* orthorhombic BeSiN2 (Pna21), substitutional silver impurity at the beryllium site, 1 of 8 replaced: DFT (r2SCAN) calculated widest gap near the Fermi level 4.516 eV, calculated gap between filled and empty levels 0.377 eV
* ordered Sc0.2Al0.8N (I-4m2): DD-PBE0 calculated widest gap near the Fermi level 4.273 eV, calculated gap between filled and empty levels 4.273 eV; vs measured: Sc0.2Al0.8N (alloy, P63mc): band gap = 5.0 eV (film, absorption edge from spectroscopic ellipsometry)